- Mg$_{2}$Cd$_{2}$Te$_{3}$Se (space group C2, no. 5): PBEsol a-axis lattice constant 14.20 Å, lattice constant b 6.345 Å, unit-cell parameter c 6.348 Å, volumetric mass density 4.769 g/cm^3, mean nearest-neighbour distance 2.678 Å, conventional-cell β 116.5 deg
- BaSr$_{2}$Ti$_{3}$O$_{9}$ (space group P$\bar{3}$m1, no. 164): PBEsol a-axis lattice constant 5.548 Å, unit-cell parameter c 6.789 Å, volumetric mass density 5.506 g/cm^3, mean nearest-neighbour distance 2.118 Å, minimum first-shell distance around O 1.959 Å, maximum distance from O to its first-shell neighbors 1.966 Å
- CuZr (space group Cm, no. 8), -2% biaxial strain in the (100) plane: PBE a-axis lattice constant 6.674 Å, lattice constant b 8.117 Å, unit-cell parameter c 5.303 Å, volumetric mass density 7.358 g/cm^3, mean nearest-neighbour distance 2.626 Å, minimum first-shell distance around Zr 2.682 Å [experiment: unstrained CuZr (amorphous, metallic glass): density 7.33 g/cm³]
- Ru$_{4}$Pt$_{2}$NiAl$_{7}$ (space group P4mm, no. 99), +2.4% uniaxial strain along [110]: r2SCAN a-axis lattice constant 3.050 Å, unit-cell parameter c 20.32 Å, volumetric mass density 9.158 g/cm^3, mean nearest-neighbour distance 2.539 Å, minimum first-shell distance around Ru 2.509 Å, maximum distance from Ru to its first-shell neighbors 3.050 Å
- CuZnS$_{2}$ (space group P3m1, no. 156), +1% biaxial strain in the (0001) plane: PBEsol a-axis lattice constant 3.705 Å, unit-cell parameter c 6.129 Å, volumetric mass density 4.401 g/cm^3, mean nearest-neighbour distance 2.268 Å, minimum first-shell distance around Zn 2.298 Å, maximum distance from Zn to its first-shell neighbors 2.313 Å
- In$_{2}$GaP$_{3}$ (space group Imm2, no. 44), +1.5% uniaxial strain along [100]: LDA a-axis lattice constant 4.071 Å, lattice constant b 12.05 Å, unit-cell parameter c 5.656 Å, volumetric mass density 4.694 g/cm^3, mean nearest-neighbour distance 2.407 Å, minimum first-shell distance around P 2.337 Å
- SrMnSbF (space group P4/nmm, no. 129), +1.5% biaxial strain in the (001) plane: r2SCAN a-axis lattice constant 4.390 Å, unit-cell parameter c 9.319 Å, volumetric mass density 5.239 g/cm^3, mean nearest-neighbour distance 2.641 Å, minimum first-shell distance around Mn 2.752 Å, maximum distance from Mn to its first-shell neighbors 3.104 Å
- germanium(IV) sulfide (space group P4$_{2}$/nmc, no. 137): PBE+D3(BJ) a-axis lattice constant 3.490 Å, unit-cell parameter c 10.83 Å, volumetric mass density 3.444 g/cm^3, mean nearest-neighbour distance 2.254 Å [experiment: a = 3.469, c = 10.975 Å (powder, Rietveld refinement); GeS2 (orthorhombic, Fdd2): density 3.01 g/cm³ (298 K)]
- elemental mercury (space group P6/mmm, no. 191), +1.6% uniaxial strain along [0001]: r2SCAN a-axis lattice constant 5.428 Å, unit-cell parameter c 3.254 Å, volumetric mass density 12.04 g/cm^3, mean nearest-neighbour distance 3.174 Å, minimum first-shell distance around Hg 3.134 Å, maximum distance from Hg to its first-shell neighbors 3.531 Å [experiment: unstrained Hg (solid, R-3m): density 14.19 g/cm³ (solid, below melting point)]
- Hf$_{9}$W$_{4}$Fe (space group P6$_{3}$/mmc, no. 194): PBE a-axis lattice constant 8.691 Å, unit-cell parameter c 8.462 Å
- silicon carbide (space group R$\bar{3}$m, no. 166), -0.8% uniaxial strain along [11-20]: PBE a-axis lattice constant 3.094 Å, unit-cell parameter c 16.04 Å, volumetric mass density 3.019 g/cm^3, mean nearest-neighbour distance 1.757 Å, minimum first-shell distance around C 1.611 Å, maximum distance from C to its first-shell neighbors 1.611 Å [experiment: unstrained SiC (phase not stated): density 3.22 g/cm³ (true density)]
- AuCuSn2 (space group P-6m2), +1.6% biaxial strain in the (0001) plane: PBE a-axis lattice constant 4.379 Å, unit-cell parameter c 10.60 Å, volumetric mass density 9.398 g/cm^3, mean nearest-neighbour distance 2.689 Å, minimum first-shell distance around Cu 2.457 Å, maximum distance from Cu to its first-shell neighbors 2.811 Å
- 1T-titanium diselenide, at 6 GPa: r²SCAN+D3(BJ) a-axis lattice constant 3.449 Å, unit-cell parameter c 5.659 Å, volumetric mass density 5.863 g/cm^3, mean nearest-neighbour distance 2.510 Å, minimum first-shell distance around Ti 2.510 Å, maximum distance from Ti to its first-shell neighbors 2.510 Å [experiment: TiSe2 (CdI2 type, P-3m1) at ambient pressure: a = 3.54 Å; TiSe2 (hexagonal, P-3m1) at ambient pressure: density 5.26 g/cm³]
- barium manganate(V) (space group R$\bar{3}$m, no. 166): PBEsol a-axis lattice constant 5.658 Å, unit-cell parameter c 21.25 Å, volumetric mass density 5.495 g/cm^3, mean nearest-neighbour distance 1.906 Å, minimum first-shell distance around Mn 1.676 Å, maximum distance from Mn to its first-shell neighbors 1.698 Å [experiment: a = 5.711, c = 21.444 Å (295 K, diffraction), density 5.25 g/cm³]
- In2GaAl2Sb5 (space group Imm2): PBE a-axis lattice constant 4.514 Å, lattice constant b 22.61 Å, unit-cell parameter c 6.375 Å, volumetric mass density 4.910 g/cm^3, mean nearest-neighbour distance 2.725 Å
- Gd3Pt4Al2Ge2 (space group Cmcm): PBE+U a-axis lattice constant 11.38 Å, lattice constant b 7.312 Å, unit-cell parameter c 10.81 Å